Computed values

When hexagonal H₃O₉P₃Sc₂ in P6₃/m, hexagonal (+3.6% (0001) biaxial strain) is calculated with r²SCAN+D3(BJ)-ATM, the volume is 14.2 Å3/atom. In experiments on unstrained H3O9P3Sc2 (P63/m), the volume is 13.52 Å³/atom (293 K, diffraction).
We ran rigid-ion Morse (force field) on orthorhombic Ge₃O₈Zr in C222, orthorhombic and found that its volume is 11.2 Å3/atom.
When orthorhombic Co₄PdPt₃ in Pmmm, orthorhombic is calculated with DFT-LDA, the N(E) within ~0.2 eV of EF is 1.187 states/eV per atom, the spin polarization near the Fermi level is -59.20 % and the largest single-site spin moment (m_max) is 1.768 μ_B.
When orthorhombic ordered Hf₀.₅Ti₀.₅O₂ in Pmn2₁, orthorhombic (+3% uniaxial strain parallel to [010]) is calculated with CHGNet 0.3.0 (machine-learned potential), the energy relative to the unstrained structure is 1.570 meV/atom and the applied uniaxial stress (σ > 0 for tension) is 0.892 GPa.
We ran DFT (PBE) on orthorhombic CuFe₂Ni₅ in Pmmm, orthorhombic and found that its volume is 11.3 Å3/atom.
When hexagonal AlAs₃Ga₂ in P6₃mc, hexagonal is calculated with PBE+D3(BJ), the enthalpy of formation is -0.34 eV atom⁻¹.
We ran DFT (PBEsol) on cubic Fe₂Ta in Fd3̄m, cubic and found that its bulk modulus B0 is 200 GPa.
We ran DFT (PBE) on orthorhombic FeO₂Zn in Pmmm, orthorhombic and found that its N(E) within ~0.4 eV of EF is 0.609 states/eV per atom and its largest single-site spin moment (m_max) is 3.472 μ_B.
When orthorhombic TaW in Cmmm, orthorhombic is calculated with DFT (r2SCAN), the volume is 16.8 Å3/atom.
When monoclinic Ge₂O₆Ti in C2, monoclinic (-3% (010) biaxial strain) is calculated with hybrid DFT (HSE06), the theoretical energy gap is 5.86 eV.
We ran DFT-LDA on trigonal In₄SSeTe₂ in P3m1, trigonal (+1.5% (0001) biaxial strain) and found that its volume is 30.5 Å3/atom.
When orthorhombic ordered Sn₀.₅Si₀.₅O₂ in Cmmm, orthorhombic (+0.5% (010) biaxial strain) is calculated with DFT (PBE), the average electron effective mass is 0.25 m0.
We ran DFT-LDA on trigonal ordered In₀.₂₅Ga₀.₇₅Te in P3m1, trigonal and found that its bulk modulus B0 is 27 GPa.
We ran DFT (PBEsol) on monoclinic C₃K₂La₂O₁₂Si in Pm, monoclinic (+0.75% (001) biaxial strain) and found that its longest C–neighbour distance in the first coordination sphere is 1.307 angstrom and its (001) out-of-plane strain is -0.938 %.
We ran DFT (PBE) on rhombohedral CGe₄Si₄Sn in R3m, rhombohedral (at 6 GPa) (remark: doubtful) and found that its N(E) within ~0.2 eV of EF is 0.092 states/eV per atom.
When monoclinic Cd₆Se₅Te in Cm, monoclinic (+1.6% (100) biaxial strain) is calculated with PET-MAD-S 1.6 (machine-learned potential), the energy relative to the unstrained structure is 3.131 meV/atom and the half-trace of the in-plane stress tensor (compression negative) is 1.029 GPa.
When orthorhombic CdPbSSe in Pmm2, orthorhombic (in the PbMgSSe lattice) is calculated with DFT (PBE), the average nearest-neighbor distance is 2.723 angstrom and the mean distance between the cadmium site and the 2 closest atoms is 2.577 angstrom.
We ran DFT (r2SCAN) on tetragonal dihafnium nitride in P4₂/mnm, tetragonal and found that its N(E) within ~0.2 eV of EF is 0.397 states/eV per atom.
When orthorhombic Nb₃O₈V in Cmmm, orthorhombic (-1% uniaxial strain parallel to [010]) is calculated with SevenNet-0 (machine-learned potential) (remark: not the ground state), the energy relative to the unstrained structure is 0.792 meV/atom and the applied uniaxial stress (σ > 0 for tension) is -2.100 GPa.
We ran DFT (PBEsol) on hcp Ru in P63/mmc (at 10 GPa) and found that its volume is 13.0 Å3/atom. When Ru (P63/mmc) at ambient pressure is measured, the volume is 13.55 Å³/atom (diffraction).
When orthorhombic CrTe₃Zn₂ in Imm2, orthorhombic is calculated with DFT (PBE), the longest Te–neighbour distance in the first coordination sphere is 2.719 angstrom.
We ran DFT (PBEsol) on tetragonal BaHf₂O₆Sr in P4/mmm, tetragonal (in the SrPbHf₂O₆ lattice) and found that its bulk modulus B0 is 188 GPa.
We ran MACE-MPA-0 (machine-learned potential) on orthorhombic manganese dioxide in Pnnm, orthorhombic (+1% uniaxial strain parallel to [001]) (remark: doubtful) and found that its volume is 9.8 Å3/atom. Experiment gives unstrained MnO2 (P42/mnm) a volume of 9.30 Å³/atom (diffraction).
When orthorhombic Co₃Pd₂RuSi₃ in Amm2, orthorhombic is calculated with DFT (PBEsol), the volume is 12.1 Å3/atom.
When alpha-BeCl2 in Ibam (+2% biaxial strain in the (100) plane) is calculated with GLLB-SC, the directionally averaged hole effective mass (harmonic mean) is 3.084 m0.
When trigonal C₆GeSi₅ in P3m1, trigonal (+1.5% uniaxial strain parallel to [112̄0]) is calculated with GLLB-SC, the average electron effective mass is 0.46 m0.
We ran HSE06@PBE on β-quartz silica and found that its theoretical energy gap is 7.38 eV. When SiO2 (quartz, P3121) is measured, the band gap is 9.0 eV (approximate).
We ran DFT-LDA on monoclinic AlCdClS₂ in P2/m, monoclinic and found that its volume is 21.6 Å3/atom.
We ran optB88-vdW on GeBrI in P3m1 and found that its volume is 33.5 Å3/atom.
When orthorhombic silver copper sulfide in Cmcm, orthorhombic (+2.25% (100) biaxial strain, out-of-plane dimension fixed) is calculated with DFT (PBEsol) (remark: doubtful), the energy relative to the unstrained structure is 4.219 meV/atom and the half-trace of the in-plane stress tensor (compression negative) is 2.263 GPa.
When tetragonal BiPb in P4/mmm, tetragonal is calculated with WC (remark: doubtful: it includes the strain energy of another functional's geometry), the enthalpy of formation is 0.05 eV atom⁻¹.
When trigonal ordered Sn₀.₇₅Si₀.₂₅O₂ in P3m1, trigonal is calculated with revPBE (remark: doubtful: it includes the strain energy of another functional's geometry), the enthalpy of formation is -1.48 eV atom⁻¹.